Computed values

[HSE12] rock-salt MgSe: mh* (harmonic average over directions) = 0.369 m0, shear modulus (VRH average) = 46.14 GPa, isotropic Young's modulus in the Voigt–Reuss–Hill (VRH) scheme = 112.7 GPa, elastic stiffness c11 = 126.5 GPa, elastic stiffness c12 = 37.61 GPa, elastic stiffness c44 = 47.28 GPa
[SevenNet-0 (machine-learned potential)] rhombohedral NaTi2TaO6 [R-3]: formation enthalpy = -2.72 eV/atom
[GGA-PBEsol] monoclinic CsPdTe [C2/m]: ΘD (elastic) = 114.0 K
[HSE] Ba2CdPoO6 [Fm-3m], F substituting for O, 1 in 24: calculated largest spacing between adjacent energy levels near the Fermi level = 1.400 eV, calculated ε(lowest unoccupied) − ε(highest occupied) = 0.000 eV
[PET-OMat-S (machine-learned potential)] BaSrRh6Zn4 [P6/mmm]: atomic volume = 18.3 Å³ per atom
[HSE] orthorhombic Pd3Cu13 [Amm2], neutral Pd on the Cu site (Pd_{Cu}) (site 5 of 7), supercell of 32 atoms: average DOS within approximately ±0.4 eV of the Fermi level = 0.235 states/eV per atom
[SevenNet-0 (machine-learned potential)] Na2CN2 [C2/m] (remark: doubtful): bulk modulus B = 43 GPa
[r²SCAN] trigonal LiBaAlF6 [P312], neutral Ne interstitial defect (Ne_{i}), vs. pure elements, 27 atoms/cell: defect formation energy = 0.45 eV
[r2SCAN+D3(BJ)] rhombohedral La2Rh3Ge [R-3m], neutral Rh on the Ge site (Rh_{Ge}), supercell of 24 atoms: average DOS within approximately ±0.4 eV of the Fermi level = 0.481 states/eV per atom
[r²SCAN] rhombohedral Ga7AlAs8 [R3], In replacing Ga (In_{Ga}) (site 3 of 3), site fraction 1/14: calculated ε(lowest unoccupied) − ε(highest occupied) = 0.026 eV
[HSE] cubic Ba2Ir3O9 [I23], F replacing O (F_{O}) (site 1 of 2), site fraction 1/18: substitution energy E_sub = -1.84 eV
[GGA-PBEsol] tetragonal MnFe3N4 [I-42m], neutral Fe on the Mn site (Fe_{Mn}), supercell of 32 atoms: average DOS within approximately ±0.4 eV of the Fermi level = 0.776 states/eV per atom
[optB88-vdW] monoclinic In6NP3As2 [Pm], Sn replacing In (Sn_{In}) (site 2 of 6), site fraction 1/12 (remark: doubtful: it includes the strain energy of another functional's geometry): substitution energy E_sub = 0.29 eV
[HSE] tetragonal CaAg2Zn2 [I4/mmm] (remark: doubtful: it includes the strain energy of another functional's geometry): formation enthalpy = -0.16 eV/atom
[HSE] orthorhombic K2TlCl3 [Immm]: calculated largest spacing between adjacent energy levels near the Fermi level = 4.924 eV, calculated ε(lowest unoccupied) − ε(highest occupied) = 4.924 eV
[r2SCAN+SOC] PdF3 [P321] (remark: doubtful: it includes the strain energy of another functional's geometry): formation enthalpy = -1.40 eV/atom; vs experiment: PdF3 (R-3): formation enthalpy -482 kJ/mol
[r²SCAN] tetragonal ZrCo2Ni4 [I4/mmm], (101) surface plane, thickness t = 7.3 Å: magnetic moment = 0.70 Bohr magnetons per atom
[DFT-LDA] monoclinic VSnSSe3 [Pm]: calculated electronic band gap = 0.00 eV
[HSE] orthorhombic GeO [Pca21]: calculated electronic band gap = 2.69 eV
[r²SCAN] cubic Ba2Sr6Au [Fm-3m], (111) surface plane, thickness t = 21.1 Å (remark: doubtful): average DOS within approximately ±0.2 eV of the Fermi level = 1.262 states/eV per atom
[r²SCAN] hexagonal IrAl3 [P63/mmc], Hg replacing Al (Hg_{Al}) (3-fold site), with 16.7% mercury: unit-cell edge length a = 4.425 Å, c = 7.725 Å, doped-site bond distance d_avg, averaged over the 3 nearest neighbours = 2.554 Å, per-atom volume change ΔV/V0 = 7.075 %
[GGA-PBEsol] ZrPd12Bi3 [P4/mmm], neutral Pd vacancy (site 3 of 5), 32-atom cell (remark: doubtful: the average over energy may be far from the value at the Fermi level itself, and can even change the other way): average DOS within approximately ±0.4 eV of the Fermi level = 0.518 states/eV per atom
[r²SCAN] monoclinic Cd5SSeTe3 [Cm]: formation enthalpy = -0.64 eV/atom
[GGA-PBEsol] tetragonal Ti2WGe2 [P4/mbm], (100) surface plane, thickness t = 13.2 Å: surface energy γ = 2.41 J m⁻²